{"compound": "silver oxide (Ag2O)", "system": "(111)-cut slab, about 11 Å thick", "method": "DFT-r2SCAN", "calculated electronic band gap [eV]": 0.61}
{"compound": "RbLuOS", "space_group": "R3m", "system": "(11-20) slab, 5.5 Å film", "method": "HSE06@PBE", "calculated electronic band gap [eV]": 2.95}
{"compound": "ZrSSe", "space_group": "P3m1", "system": "freestanding sheet, 4 layers", "method": "DFT-HSE06", "calculated electronic band gap [eV]": 1.03, "expt.": "bulk ZrSSe (alloy, P-3m1): band gap 1.32 eV (optical absorption)"}
{"compound": "ordered In1.5Ga0.5O3", "space_group": "R3", "method": "HSE06@PBE", "calculated electronic band gap [eV]": 2.61}